compound, symmetry, system, theory, mean atomic volume [Å³ per atom], experiment
hexagonal-diamond Ge, -, -, GGA-PBE, 24, "Ge (Fd-3m): volume 22.63 Å³/atom (298 K, diffraction)"
ordered Hf0.25Ti0.75N, C2/m, +1.2% biaxial strain in the (100) plane, SevenNet-0 (machine-learned potential), 10, -